First-principles data

With PBEsol, we obtain for ScInN2 (P4/mmm) a formation energy of -0.91 eV per atom.

Calculations on TaW<sub>2</sub> (#139) with LDA yield a formation energy of -0.12 eV per atom.

Calculations on Ta<sub>3</sub>Ag (#221) with r²SCAN yield a formation energy of 0.31 eV per atom.

Calculations on magnesium germanium phosphide (#166) with r²SCAN yield a formation energy of -0.10 eV per atom.

Calculations on Ag2InGa (P4/mmm) with r²SCAN yield a formation energy of 0.05 eV per atom.

Experiment gives InSb (F-43m) a formation enthalpy of -30.5 kJ/mol. With r²SCAN+rVV10, we obtain for wurtzite indium antimonide (started as Cmc21) a formation energy of -0.19 eV per atom.

Calculations on AuGaO<sub>2</sub> (#166) with PBEsol yield a formation energy of -1.25 eV per atom.

With PET-MAD-S 1.6 (machine-learned potential), we obtain for TiW<sub>3</sub> (#123) a formation energy of -0.08 eV per atom.

With rev-vdW-DF2, we obtain for NaSrSb (#189) a formation energy of -0.87 eV per atom.

With PBEsol, we obtain for ZrV<sub>2</sub>B<sub>6</sub> (#166) a formation energy of -0.79 eV per atom.

Calculations on HfMoC<sub>2</sub> (#115) with r²SCAN yield a formation energy of -0.10 eV per atom.

With WC, we obtain for MoPt<sub>2</sub> (#71) (remark: doubtful: it includes the strain energy of another functional's geometry) a formation energy of -0.39 eV per atom.